PBE+D3(BJ) predicts that CaSnO3 (R-3) (at 12 GPa) has a computed smallest direct gap of 3.412 eV. HSEsol gives Pb5STe4 (I4/mmm) (at 4.5 GPa) a computed smallest direct gap of 0.337 eV. Experimentally, LiTaO3 (R3c) has a smallest direct gap of 4.9 eV (298 K). HSE06+D3(BJ) gives paraelectric lithium tantalate a computed smallest direct gap of 4.874 eV. PBEsol predicts that gamma-dicalcium silicate (Pnma) has a computed smallest direct gap of 4.361 eV. HSE06 predicts that scandium tantalate (P-4m2) (under 1.5 GPa pressure) has a computed smallest direct gap of 4.425 eV. PBEsol gives lithium hexafluorostannate (P-31m) a computed smallest direct gap of 4.709 eV. r2SCAN gives Zr7P4O8 (P-1) (+1% [010] uniaxial strain) a computed smallest direct gap of 1.126 eV. PBEsol gives Tl3AsS3 (R3m) a computed smallest direct gap of 0.718 eV. Measurements on SiO2 (P42/mnm) find an optical gap of 8.75 eV (single crystal, 290 K, optical absorption threshold). HSE06@PBE gives SiO2 (Cmce) a computed smallest direct gap of 7.198 eV. In the lab, unstrained Na2SrGeS4 (R3c) shows a band gap of 3.8 eV (powder, optical absorption edge). GW (G₀W₀@PBE) predicts that Na2SrGeS4 (I-42m) (+3% [001] uniaxial strain) has a computed smallest direct gap of 4.207 eV. In experiments on unstrained Na3Sb (α, P63/mmc), the band gap is 1.1 eV. HSE06@PBE predicts that hexagonal sodium antimonide (under biaxial strain of -1.2% in the (11-20) plane) has a computed smallest direct gap of 1.101 eV. GW (G₀W₀@PBE) gives MgZnGe2O6 (R3) a computed smallest direct gap of 5.194 eV.